Computed values

Task: estimate the rev-vdW-DF2 with HSE06 band edges result for the N interstitial in ferroelectric orthorhombic zirconium dioxide (with the pure elements as reservoirs) (remark: a lower state may be missing; not checked against measurements).
Answer: defect formation energy with EF halfway between the VBM and CBM 4.05 eV and defect charge state q (EF at midgap) -1 e

Task: estimate the r²SCAN result for sub-stoichiometric tetragonal HfO₂ (P42/nmc) with 1.56% uncompensated vacancies on O sites (clamped to the polar phase's (111) plane at +2% biaxial strain, in its own lowest orientation, Hf32O63 cell) (remark: not checked against measurements; the tetragonal cell is distorted, and is tetragonal only on average).
Answer: average high-frequency dielectric constant ε∞ 4.81

Q: What does r²SCAN give for L10 PdCd?
A: The a is 3.0371 Å and the cell parameter along the c axis is 3.6675 Å.
Experiment gives PdCd (P4/mmm) a = 3.032, c = 3.623 Å (296 K, powder XRD).

Task: estimate the r²SCAN result for an O atom (bonded to 1 In, 1 Ga and 1 Zn; 3.48 Å from the defect) at interstitial H (charge +1; as a hydroxyl; nearest metals Zn at 2.5 Å, Zn at 2.6 Å, Ga at 2.7 Å, In at 2.7 Å and In at 2.9 Å) in amorphous In-Ga-Zn oxide (In:Ga:Zn = 2:2:1) (remark: such values missed their lab check; a learned potential made the glass).
Answer: ¹⁷O C_Q 5.80 MHz and EFG asymmetry parameter η 0.31

Task: estimate the r²SCAN on r²SCAN+rVV10 geometries result for a surface Ru atom (bonded to 9 Ru, and to Al of the adsorbate; level with the adsorbate-free surface's top heavy atom; one of 2 alike) beside reacted AlMeCl2 (split into CH3AlCl (on Ru) and Cl (on Ru)) on bare Ru(0001) (coverage 0.99 per nm²) (remark: other products may be lower).
Answer: Bader atomic charge q(Ru) in the electronic ground state -0.42 e, Bader charge on Ru in the core-hole state, including the charge of the hole -0.64 e and spread of initial-state Ru 3d5/2 binding-energy shifts over like sites (maximum minus minimum) 0.07 eV

Task: estimate the HSE06 on r²SCAN geometries (VASP) result for aluminum occupying the carbon site at a single Shockley fault with (3,1) stacking on the (0001) plane of hexagonal SiC (silicon carbide) (P6₃mc, hexagonal) (4H polytype, Zhdanov numbers counted towards the Si face, charge -1) (remark: not checked against measurements; uncertain by about 0.005 eV from the potential step across the fault).
Answer: energy change on moving the guest from a bulk cubic site on its lower-energy side of the polar fault to the site nearest the fault plane (negative if bound) -0.099 eV

Task: estimate the LDA result for nonpolar layered hexagonal Al₀.₆₇Sc₀.₃₃N in which the layers are held flat, zinc substitutes for 18.8% of the cations and 6.25% of the nitrogen sites are left empty to compensate (stress-free, one quasi-random Al23Sc16Zn9N45 cell) (remark: the same calculation in HSE06 missed its lab check).
Answer: computed band gap (counting any defect levels) 0.98 eV

Q: What does r²SCAN give for C on O's site in monoclinic HfO2 (P21/c) (charge -2, on the O site with 4 Hf at 2.14 to 2.25 Å, atom: C with 4 Hf at 2.10 to 2.15 Å and 2 O at 2.63 to 2.68 Å, part of the defect)?
A: The ground-state q_Bader(C) is -1.83 e.

Q: What does HSE06 give for monoclinic P21/c Hf₀.₅Zr₀.₅O₂ with 12.5% of the cation sites substituted by Nb and 3.12% left vacant for charge compensation (stress-free, one quasi-random Zr14Hf13Nb4O64 cell) (remark: not checked against measurements)?
A: The computed band gap (counting any defect levels) is 4.71 eV.

Q: What does r²SCAN + dilute-defect thermodynamics give for a vacancy on the Al sublattice in tetragonal Al₃Nb (niobium trialuminide) (I4/mmm, tetragonal) (the 4d Al site, D022 structure) (remark: not checked against measurements)?
A: The effective defect formation energy in the stoichiometric compound at low temperature is 2.44 eV.

Task: estimate the LAK on r²SCAN geometries result for a Ga atom (bonded to 4 O; 2.77 Å from the defect) at an O vacancy holding two H (charge +2; as one H on metal and a hydroxyl; the missing O was bonded to 3 In; nearest metals In at 2.0 Å, In at 2.2 Å, In at 2.2 Å, Ga at 3.0 Å and Zn at 3.1 Å) in amorphous In-Ga-Zn oxide (In:Ga:Zn = 4:2:3) (remark: such values missed their lab check; a learned potential made the glass).
Answer: ⁷¹Ga C_Q 12.8 MHz

Q: What does rev-vdW-DF2 give for 3-layer WSe₂ with AbA BcB CbC stacking (sites lettered from the bottom, anions in capitals) (remark: not checked against measurements)?
A: The in-plane lattice constant held at the single-layer value is 3.299 Å, the binding energy per interface between layers is 22.72 meV Å⁻², the out-of-plane potential difference (top minus bottom, in vacuum) is -53.4 mV and the vertical 2D polarization (up is positive) is -0.473 pC/m.

Task: estimate the rev-vdW-DF2 result for Bi adatom on freestanding monolayer 1T-SnSe₂ (remark: a shallow level, mostly set by the cell's size; depends on the cell's size; such values missed their lab check).
Answer: (+/0) level relative to the valence band maximum 0.40 eV, (+/0) level's depth below the conduction band minimum 0.31 eV and ε(+1/0) − E_vac -5.77 eV

Task: estimate the PBEsol + Landauer transport result for the bcc Ta(110) / MnP-type NiSi(010) junction (listed from the bottom up, matched at 11:3 surface cells, strained by up to 0.8%, each crystal's close-packed rows turned from the last one's by 7°) (remark: the same calculation in r2SCAN missed its lab check on sharp joins of pure metals; an idealized interface; a lower structure may exist).
Answer: resistance–area product (RA) 2.01 fΩ m², electron reflection coefficient R (mean), bottom Ta side incidence 82.1 %, mean electron reflection probability for incidence from the upper NiSi 44.6 % and Landauer conductance per unit area 0.3154 ×10¹⁵ S/m²

Task: estimate the rev-vdW-DF2//r²SCAN+rVV10 result for the reaction I* + H* → HI(g) (recombinative desorption) at two top atoms that surface each other across a trough (Si-I and Ge-H) on otherwise H-covered Si(110) (1.25 nm² cell) (remark: not checked against measurements).
Answer: reaction energy to the separated products 2.79 eV

Q: What does r²SCAN ΔSCF on r²SCAN+rVV10 geometries give for bare AlN(10-10) (remark: its lab check passed, but had no case like this; its calibration, in a metal, may not carry over)?
A: The Al 2p3/2 core-level binding energy of an interior atom about 4 Å below the surface (relative to vacuum, calibrated against one experimental peak) is 77.53 eV.

Task: estimate the r²SCAN+rVV10//rev-vdW-DF2 result for adsorbed SiF₃N(CH₃)₂ on the Si-terminated (011) facet of IrSi (axes chosen so that b < a < c) (remark: the same calculation in rev-vdW-DF2 missed its lab check on binding energies).
Answer: ΔG of adsorption at 200 °C and a pressure of 10 Pa, harmonic adsorbate model 0.16 eV, ΔG of adsorption at 300 °C and a pressure of 10 Pa, harmonic adsorbate model 0.45 eV and ΔG of adsorption at 400 °C and a pressure of 10 Pa, harmonic adsorbate model 0.73 eV

Q: What does PBE0-D3(BJ)/SMD//B3LYP-D4 with no outer waters give for the aqueous conversion of [WO2Cl(OH)2(H2O)]⁻ (distorted octahedral, singlet) to [WO2Cl(OH)2]⁻ (square pyramidal, singlet) (balanced by liquid water) (remark: not checked against measurements)?
A: The ΔG° at 25 °C is -3.2 kJ mol⁻¹.

Task: estimate the ωB97M-V//ωB97X-D3(BJ) result for the polar dissociation of an isolated TaF₅(C₂H₄) molecule to TaF₅⁻ and C₂H₄⁺ by electron impact (remark: not checked against measurements).
Answer: thermochemical onset at 0 K 9.50 eV

Q: What does LAK on r²SCAN geometries give for a Ga atom (bonded to 4 O; 2.83 Å from the defect) at interstitial H (charge -1; as a hydroxyl; nearest metals Ga at 2.4 Å, In at 2.6 Å, In at 2.8 Å, Ga at 2.8 Å and In at 2.8 Å) in amorphous InGaZnO4 of low density (5.53 g/cm³) (remark: such values missed their lab check; a learned potential made the glass; the structure isn't a minimum in HSE06; metals trap two of the electrons, and in HSE06 such forms are almost never as stable as charge +1; includes a lasting rearrangement of the glass)?
A: The ⁷¹Ga C_Q is -10.7 MHz.

Task: estimate the B2GP-PLYP-D3(BJ)//ωB97X-D3(BJ) result for dissociative electron capture by gaseous SiF₃(OH) to give SiF₂(OH)⁻ and atomic fluorine (remark: not checked against measurements).
Answer: thermochemical onset at 0 K 5.02 eV

Task: estimate the r²SCAN-D4//ωB97X-D3(BJ) result for the gas-phase dissociative electron attachment e⁻ + Si(OMe)3(OCH2CF3) → Si(OMe)3⁻ + OCH2CF3 (remark: not checked against measurements).
Answer: thermochemical onset at 0 K 3.85 eV

Q: What does LAK on r²SCAN geometries give for a Zn atom (bonded to 4 O; 3.02 Å from the defect) at interstitial H (charge -1; as a hydroxyl; nearest metals Zn at 2.5 Å, Zn at 2.6 Å, Zn at 2.7 Å, In at 2.8 Å and Zn at 3.0 Å) in amorphous oxide of In and Zn in the atomic ratio 1:1 (remark: such values missed their lab check; a learned potential made the glass; it may ionize in a larger cell; metals trap two of the electrons, and in HSE06 such forms are almost never as stable as charge +1; includes a lasting rearrangement of the glass)?
A: The C_Q(⁶⁷Zn) is 33.4 MHz.

Q: What does r²SCAN give for Ti substituting for Al at the Σ5 (310)[001] symmetric tilt grain boundary in IrAl with the CsCl structure (substituting on the most compressed Al site, one solute atom per 0.85 nm²) (remark: not checked against measurements)?
A: The ΔE_seg from a substitutional site in bulk IrAl (negative = attractive) is -0.39 eV.